N at the coincidence interface of Rh(111) with N-terminated wurtzite AlN(000-1), areal solute density 1/0.75 nm⁻², commensurate 4:3 surface cells, θ = 30°, ε(AlN) = -0.1%, -0.1% | DFT (PBEsol) (remark: the same calculation in r2SCAN missed its lab check; an idealized interface, with no sites tried inside the AlN; includes a transfer of charge that parted faces wouldn't have) | solute-induced change in the work of separation per solute atom in the Rice-Wang model, solute on the AlN side after fracture (negative = embrittling): -1.98 eV
Al/V co-doped tetragonal HfO2 (P42/nmc) with 6.25% Al and 6.25% V on the cation sites, zero pressure, one Hf28Al2V2O64 SQS | DFT (LDA) (remark: the same calculation in r2SCAN+rVV10 missed its lab check; the tetragonal cell is distorted, and is tetragonal only on average) | one third of the trace of the static dielectric tensor at fixed strain: 31.7 | minimum principal value of the static relative permittivity tensor at fixed strain: 19.4 | middle principal static relative permittivity at fixed strain: 36.3 | largest principal static ε_r at constant strain: 39.3
the CsCl-type RhAl(110) / 7 atomic planes of N-terminated rock-salt TaN(111) / CsCl-type RhAl(110) junction, listed from the bottom up, matched at 8:12:8 surface cells, strained by up to 2.9%, each crystal's close-packed rows turned from the last one's by 7° then 7° | PBEsol + Landauer transport (remark: the same calculation in r2SCAN missed its lab check on sharp joins of pure metals; an idealized interface; a layer is distorted or partly rebuilt) | RA: 13.4 fΩ m² | average probability of electron reflection: 84.4 % | conductance per area from the Landauer formula: 0.06322 ×10¹⁵ S/m²
bare Cu(111) surface, ordered monolayer of the phosphonic acid C18H39O3P (R-PO(OH)2 → RPO3* + H2, R = octadecyl) | rev-vdW-DF2 (remark: not checked against measurements; a small difference, which magnifies errors) | ΔE per added molecule (3.64 → 4.55 molecules/nm², ΔE < 0 favorable): -3.7 eV
gaseous MoH2Cl, name: chlorodihydridomolybdenum | PBE0-D3(BJ)//ωB97X-D3(BJ) (remark: not checked against measurements) | IP_vert: 8.97 eV | first adiabatic ionization energy (cation relaxes to a rearranged structure): 8.05 eV | vertical electron affinity EA_v: 1.19 eV | AEA: 1.93 eV | E(neutral) − E(anion) at the anion's equilibrium geometry: 2.64 eV
t-ZrO2:Sc (P42/nmc) with 6.25% Sc on the cation sublattice and 1.56% charge-compensating V_O on the O sublattice, film constrained in plane to the (111) net of the polar phase, biaxially strained by -2%, own lowest-energy orientation, alloy modeled by one Zr30Sc2O63 SQS | HSE06 on r²SCAN+rVV10 geometries (remark: not checked against measurements) | top of the occupied states relative to that of the polar orthorhombic Pca2_1 film, anion-aligned: -0.09 eV | E_CBM − E_CBM(polar Pca21 film), aligned at the anions: 0.64 eV
bare α-Al2O3(0001), C atom (bonded to 3 H and Ga, and to Al of the surface) of intact adsorbed GaMe3, coverage 0.73 per nm² | PBEsol ΔSCF on r²SCAN+rVV10 geometries (remark: its lab check passed, but had no case like this; at best metastable, as a reacted form is lower) | E_B(C 1s) (adsorbate-free surface E_vac = 0, calibrated to one experimental line): 289.67 eV
amorphous In-Ga-Zn oxide (In:Ga:Zn = 2:1:1), O atom (bonded to 1 In, 1 Ga and 1 Zn; 3.92 Å from the defect) at interstitial H (charge +1; as a hydroxyl; nearest metals Zn at 2.5 Å, In at 2.5 Å, In at 2.6 Å, Ga at 2.7 Å and In at 3.1 Å) | LAK on r²SCAN geometries (remark: such values missed their lab check; a learned potential made the glass) | ¹⁷O quadrupole coupling C_Q (eQV_zz/h): 5.32 MHz
gas-phase reaction Ti(NH2)2(NMe2)2 → Ti(NH2)2(NMe2) + NMe2 | a collision-limit estimate on ωB97M-V//PBE0-D3(BJ) (remark: not checked against measurements; unsure, as CCSD(T) disagrees) | log10 of the upper-bound first-order rate constant (s⁻¹) in the high-pressure limit at 200 °C: -13.4 | log10 of the upper-bound first-order rate constant (s⁻¹) in the high-pressure limit at 300 °C: -7.7 | log10 of the upper-bound first-order rate constant (s⁻¹) in the high-pressure limit at 400 °C: -3.6
gas-phase reaction SiMe2(OMe)2 + H2O → SiMe(OH)(OMe)2 + CH4 | transition-state theory on PBE0-D3(BJ) (remark: not checked against measurements; the barrier from the reactants' complex may be much higher) | log10 of the pseudo-first-order rate constant in s⁻¹ at 100 Pa of co-reactant and 200 °C: -16.9 | log10 of the pseudo-first-order rate constant in s⁻¹ at 100 Pa of co-reactant and 300 °C: -13.6 | log10 of the pseudo-first-order rate constant in s⁻¹ at 100 Pa of co-reactant and 400 °C: -11.3
CaPd2Si2 (I4/mmm, No. 139) | DFT (r2SCAN) | lattice parameter along the a axis: 4.197 Å | c lattice constant: 9.860 Å; vs experiment: a = 4.22, c = 9.77 Å
amorphous SiO2 of low density, one HF molecule, at one cell's bottleneck, in a ring of 13 Si and 13 O atoms, centred 2.92 Å from the nearest atom of the undisturbed glass, closest contact H to O 2.60 Å | transition-state theory on r²SCAN+rVV10 (remark: not checked against measurements; the glass is a bond-switching model; may hold only below about 10^4 Pa; a lower path may be missing; uncertain by an order of magnitude or more; a real film may be far more permeable) | log10 permeability coefficient (mol m⁻¹ s⁻¹ Pa⁻¹) for that cell at 25 °C, dilute gas: -9.9